Computed values

NaBaNb₂O₆ (P4/mmm)
functional: BEEF-vdW
cell volume per atom: 13.4 Å^3/atom

Ca₂PdPtGa₄Sn₂ (Amm2)
functional: hybrid DFT (HSE06)
cell volume per atom: 21.3 Å^3/atom

GaAl₂P₂As (P3m1)
functional: GFN1-xTB (tight binding)
cell volume per atom: 21.9 Å^3/atom

BaCe₂Se₃ (P3̄m1)
functional: DFT (r2SCAN)
remark: doubtful
cell volume per atom: 30.1 Å^3/atom

Hf₂ZrTiN₂ (Amm2)
functional: DFT (PBEsol)
cell volume per atom: 14.5 Å^3/atom

SiSn (P6̄m2), -1% (0001) biaxial strain
functional: WC
cell volume per atom: 26.4 Å^3/atom

CaMg2N2O8 (P-3)
functional: hybrid DFT (HSE06)
cell volume per atom: 11.8 Å^3/atom

CaBi2S4 (R-3m)
functional: BEEF-vdW
cell volume per atom: 27.3 Å^3/atom

V₂AgCu (P4mm)
functional: SOGGA11
cell volume per atom: 15.0 Å^3/atom

Ag₂Si (P4/nmm)
functional: vdW-DF2
cell volume per atom: 20.3 Å^3/atom

L12 LaSn3 (Pm-3m)
functional: DFT (r2SCAN)
cell volume per atom: 27.6 Å^3/atom
expt.: volume 27.17 Å³/atom (diffraction)

GeIBr2 (C2/m), at 4 GPa
functional: HSE06+D3
cell volume per atom: 30.6 Å^3/atom

CsBiS₂ (R3m)
functional: PBEsol+D3(BJ)
cell volume per atom: 28.5 Å^3/atom

Ta₅Rh (P4/mmm)
functional: hybrid DFT (HSE06)
cell volume per atom: 17.2 Å^3/atom

YBiO₂S (P3m1)
functional: DFT (PBEsol)
cell volume per atom: 17.1 Å^3/atom

CaAuNiGe₂ (I4̄m2)
functional: SG4
cell volume per atom: 18.0 Å^3/atom

YAl₃N₄ (R3m)
functional: r2SCAN+D3(BJ)
cell volume per atom: 12.0 Å^3/atom

LaAgCuZn₃ (Amm2)
functional: hybrid DFT (HSE06)
cell volume per atom: 18.6 Å^3/atom

SrPtAl2 (R-3m)
functional: HISS
cell volume per atom: 23.0 Å^3/atom

Hf₆NiAl₂ (P6̄2m)
functional: DFT (r2SCAN)
cell volume per atom: 19.5 Å^3/atom

Ag₂ZrCl₆ (R3̄), +2% (0001) biaxial strain
functional: HSE06+D3(BJ)
cell volume per atom: 24.5 Å^3/atom

MgZnPb2Br8 (C2/m), -4.5% uniaxial strain along [010]
functional: rVV10
cell volume per atom: 30.2 Å^3/atom

V6Mo3MnCr2 (Cmmm), +1.2% uniaxial strain along [010]
functional: hybrid DFT (HSE06)
cell volume per atom: 13.0 Å^3/atom

KB₃S₅ (P1), -2.4% uniaxial strain parallel to [010]
functional: BEEF-vdW
cell volume per atom: 21.2 Å^3/atom

K₂PtS₂ (Cmc2₁)
functional: revPBE0
cell volume per atom: 25.9 Å^3/atom
expt.: K2PtS2 (Immm): volume 23.82 Å³/atom (diffraction)

HfPt₆Si₄ (P6̄m2)
functional: r2SCAN+SOC
cell volume per atom: 15.2 Å^3/atom

TaRh (P21/m)
functional: DFT (r2SCAN)
cell volume per atom: 15.8 Å^3/atom

HfIr₂Zn (P4/mmm)
functional: DFT (PBEsol)
cell volume per atom: 15.1 Å^3/atom

NiAl4Si (P4/mmm)
functional: TM
cell volume per atom: 16.0 Å^3/atom

MgCd₂Zn₄O₇ (Cm), +0.5% (001) biaxial strain
functional: PBE0
cell volume per atom: 10.7 Å^3/atom

GeSi3C3Sn (Cm)
functional: DFT (LDA)
cell volume per atom: 13.4 Å^3/atom

BaCd₂CuO₄ (Amm2)
functional: DFT (PBEsol)
cell volume per atom: 16.7 Å^3/atom